Li6PO5Br (F-43m): theory against experiment

Lattice constant a
- expt.: 8.297 Å (X-ray diffraction)
- calculated, hybrid DFT (HSE06): 8.275 Å
- calculated, DFT-PBEsol: 8.272 Å
- calculated, DFT (r2SCAN): 8.272 Å